{"compound": "hexagonal Tl2Ni3Fe3Te6", "space_group": "P-6", "method": "a learned potential, on slabs that it relaxed and DFT didn't", "mean surface energy of the equilibrium shape, from slabs that a learned potential relaxed and DFT didn't [J/m²]": 0.39, "share of the equilibrium shape on its main form of face, from slabs that a learned potential relaxed and DFT didn't [%]": 66, "flatness of the equilibrium shape, from slabs that a learned potential relaxed and DFT didn't": 1, "elongation of the equilibrium shape, from slabs that a learned potential relaxed and DFT didn't": 2.18, "sphericity of the equilibrium shape, from slabs that a learned potential relaxed and DFT didn't": 0.87}
{"compound": "C40 CrSi2(0001) slab", "space_group": "P6222", "system": "spin polarisation off", "method": "DFT-r2SCAN", "work function [eV]": 4.2, "lab value": "CrSi2 (P6222): work function = 3.78 eV"}
{"compound": "tetragonal BeHgSi2As4(110) slab", "space_group": "I-4", "method": "r²SCAN+rVV10", "surface energy [J/m²]": 0.8}
{"compound": "orthorhombic K2HfZr3N6", "space_group": "Amm2", "method": "DFT-r2SCAN", "volume [Å³ per atom]": 16}
{"compound": "triclinic Ba15LaAcSn15O48", "space_group": "P1", "system": "spin polarisation off", "method": "B3LYP", "energy of formation [eV per atom]": -2.3}
{"compound": "hexagonal BiB3S6", "space_group": "P63/m", "method": "DFT-r2SCAN", "energy of formation [eV per atom]": -0.5}
{"compound": "Fe2CoNiSb8", "space_group": "P-1", "system": "(010) surface, slab: large", "method": "DFT-r2SCAN", "adsorption energy of H by r2SCAN [eV]": 0.00, "adsorption energy of O by r2SCAN [eV]": 0.85, "adsorption energy of H less that of O by r2SCAN [eV]": -0.86}
{"compound": "rhombohedral TaMn7Si8", "space_group": "R3", "method": "DFT-r2SCAN", "volume [Å³ per atom]": 12}
{"compound": "orthorhombic Ca4Lu2O7", "space_group": "Cmcm", "method": "DFT-r2SCAN", "volume [Å³ per atom]": 14}
{"compound": "alpha-BiB3O6", "space_group": "C2", "method": "DFT-r2SCAN", "net moment [μB per atom]": 0.0}
{"compound": "orthorhombic Y5RhSn4(010) slab", "space_group": "Cmcm", "method": "DFT-r2SCAN", "surface energy [J/m²]": 0.8}
{"compound": "monoclinic Ca2VWO6(10-1) slab", "space_group": "P21/c", "method": "r²SCAN+U", "surface energy [J/m²]": 1.4}
{"compound": "triclinic Ni3IrAs3Se5", "space_group": "P1", "method": "DFT-r2SCAN", "bulk modulus [GPa]": 101}
{"compound": "triclinic MgNbO3", "space_group": "P-1", "system": "hydrogen in an interstitial position (H_i)", "method": "r²SCAN, against HSE06's band edges", "defect's donor level, below the conduction-band bottom [eV]": 0.63, "defect's acceptor level, above the valence-band top [eV]": 1.07, "defect's deepest level, from the nearer band edge [eV]": 0.63, "formation energy of interstitial H⁺ at the valence-band top [eV]": 1.18}
{"compound": "Ti6TaSnO", "space_group": "Pmn21", "system": "(111) surface", "method": "DFT-r2SCAN", "surface energy [J/m²]": 2.0}
{"compound": "rhombohedral CsPd2Te3", "space_group": "R-3m", "method": "DFT-r2SCAN", "energy of formation [eV per atom]": -0.7}
{"compound": "trigonal ZnGeTeO6", "space_group": "P312", "system": "neutral missing oxygen atom (v_O)", "method": "DFT-r2SCAN", "change of the net moment by a vacancy [μB]": 0.00}
{"compound": "orthorhombic CoOs2Au2Al4", "space_group": "Cmcm", "method": "DFT-r2SCAN", "net moment [μB per atom]": 0.0}
{"compound": "rhombohedral ScMo(PO4)3", "space_group": "R-3", "system": "silver in an interstitial position (Ag_i)", "method": "DFT-r2SCAN", "remark": "may include the filling of a band", "binding energy of one added Ag atom [eV]": 0.12}
{"compound": "Y5In4", "space_group": "Pnma", "method": "DFT-r2SCAN", "shear modulus [GPa]": 30, "Young's modulus [GPa]": 76}
{"compound": "monoclinic ThV2O7", "space_group": "P21/m", "method": "r²SCAN+U", "volume [Å³ per atom]": 17, "lab value": "ThV2O7 (Pna21): volume = 14.23 Å³/atom (293 K, diffraction)"}
{"compound": "MgAl2O4 spinel", "method": "DFT-r2SCAN", "bulk modulus [GPa]": 201, "lab value": "bulk modulus = 196.9 GPa (adiabatic)"}
{"compound": "monoclinic CaMg3Ni2H8", "space_group": "P21", "method": "DFT-r2SCAN", "energy of formation [eV per atom]": -0.4}
{"compound": "trigonal Li13InNb14O28(0001) slab", "space_group": "P3", "method": "DFT-r2SCAN", "surface energy [J/m²]": 1.5}
{"compound": "trigonal InGeSe3", "space_group": "P-31m", "system": "neutral missing selenium atom (v_Se), selenium chemical potential at its upper limit", "method": "r²SCAN+rVV10", "defect formation energy [eV]": 1.6}
{"compound": "rhombohedral Ag7Nb8O24", "space_group": "R3", "method": "DFT-r2SCAN", "remark": "the magnetic order is undecided", "largest atomic moment [μB]": 0.10, "magnetisation [T]": 0.02, "lead of parallel spins over the best other order [meV per magnetic atom]": 2}
{"compound": "monoclinic Ti4GaAlC3", "space_group": "P2/m", "method": "DFT-r2SCAN", "energy of formation [eV per atom]": -0.8}
{"compound": "orthorhombic Ca3HfZn10", "space_group": "Immm", "method": "DFT-r2SCAN", "bulk modulus [GPa]": 63}
{"compound": "La2Hf2O7 pyrochlore", "method": "PBEsol ΔSCF, scaled to measurement", "estimated energy of Ce³⁺'s lowest 4f-5d absorption [eV]": 3.52}
{"compound": "pseudowollastonite-type SrGeO3", "method": "DFT-r2SCAN", "energy of formation [eV per atom]": -2.5}
{"compound": "larnite (Ca2SiO4)", "method": "DFT-r2SCAN", "net moment [μB per atom]": 0.0}
{"compound": "NaSi2P3", "space_group": "C2/c", "method": "DFT-HSE06", "calculated band gap [eV]": 1.4}